Computed values

Sn₂SbCl [P-6m2, #187] by hybrid DFT (HSE06) -> theoretical band-gap energy 0.00 eV
In3Al2GaSe6, sheet by DFT (LDA) (remark: doubtful) -> ionization potential (IP) 6.25 eV
ordered Mg₀.₅Zn₀.₅ [P-6m2, #187], +0.75% (0001) biaxial strain by DFT (PBE) -> N(E) within ~0.2 eV of E_F 0.295 states/eV per atom, average band velocity magnitude at E_F 11.09 10⁵ m/s
rutile WO₂ [P4₂/mnm, #136] by DFT (PBE) -> formation energy from the elements -1.83 eV per atom [lab value: WO2 (P21/c): formation enthalpy = -589.6 kJ/mol (298 K, Kubaschewski thermochemical tables)]
InS, isolated sheet by DFT (PBE) -> average two-dimensional elastic modulus E_2D 53.89 N/m
hexagonal MgRbF₃ [P6₃/mmc, #194], (0001) biaxial strain, ε_∥ = +2.4%, ε_⊥ = 0 by DFT (PBE) -> theoretical band-gap energy 6.67 eV
GeSnS₂Se₂, isolated sheet, uniaxial Δa/a_0 = +2.4%, with a the shortest lattice vector by DFT (r2SCAN) -> a 3.727 Å, cell parameter along the b axis 6.258 Å, average nearest-neighbor distance ⟨d_NN⟩ 2.497 Å, vertical height h between the lowest and highest atoms 3.092 Å, shortest S–X distance (X in the first shell) 2.393 Å, maximum distance from S to its first-shell neighbors 2.592 Å
InAl2Sb3 [I-4m2] by DFT (PBEsol) -> theoretical band-gap energy 0.77 eV